DFT-PBE run on Ni3SO6 [No. 146], biaxially strained by +1.5% in the (0001) plane (remark: not the ground state) finished: maximum site-projected spin moment = 1.579 μB, strain energy Es = 4.748 meV/atom, average in-plane stress (tensile positive) = 5.179 GPa
DFT-PBEsol run on Co3Pb2 [No. 166] finished: total magnetic moment per atom = 0.7 μB/atom
DFT (LDA) run on CaF2 [P42/mnm] finished: calculated electronic band gap = 6.8 eV [measured: CaF2 (fluorite, Fm-3m): band gap 12.0 eV]
GW (G₀W₀@PBE) run on wurtzite AlP [P63mc], +3% uniaxial strain along [11-20] finished: calculated lowest direct bandgap = 3.005 eV [measured: unstrained AlP (F-43m): smallest direct gap 3.6 eV (298 K)]
rev-vdW-DF2 run on ordered HfS1.25Te0.75 [No. 6], [010] axis strained by +3%, remaining dimensions unchanged (remark: doubtful) finished: density of states N(E) averaged over approximately EF ± 0.4 eV = 0.106 states/eV per atom
rigid-ion Morse (force field) run on ZrGeO4 (zirconium germanate) [No. 65] finished: atomic volume = 11 Å3/atom [measured: ZrGeO4 (I41/a): volume 10.41 Å³/atom (diffraction)]
DFT-PBEsol run on 24R-silicon carbide, biaxially strained by -1.5% in the (0001) plane finished: atomic volume = 10 Å3/atom [measured: unstrained SiC (24-layer polytype, R3m): volume 10.37 Å³/atom (diffraction)]
MACE-MPA-0+D3(BJ) (machine-learned potential) run on RbLiNb2O6 [R3] finished: shear modulus (VRH average) = 20.86 GPa, Young's modulus (Voigt–Reuss–Hill average) = 52.79 GPa, elastic stiffness c11 = 149.6 GPa, elastic stiffness c12 = 66.84 GPa, elastic stiffness c13 = 16.31 GPa, elastic stiffness c33 = 17.75 GPa
DFT-PBE run on CaFe2HfO6 [No. 155], under 6 GPa finished: total magnetic moment per atom = 0.5 μB/atom
DFT-PBE run on Na2InCrO4 [C2/m], -0.75% biaxial strain in the (001) plane finished: atomic volume = 12 Å3/atom
Tersoff (force field) run on 2H-Si0.5Ge0.5, (10-10) plane strained biaxially by +2.4%, remaining dimensions unchanged (remark: without LO-TO splitting) finished: top zone-centre optical mode = 427 1/cm [measured: Si0.5Ge0.5 (diamond-type random alloy, Fd-3m): highest zone-centre phonon 490 cm⁻¹ (film, 300 K, Raman scattering)]
DFT-PBEsol run on Pt2PdNiSi4 [No. 6], biaxially strained by -0.75% in the (001) plane finished: d_max from Pd to its first coordination shell = 2.870 Å, strain along the (001) plane normal = 0.777 %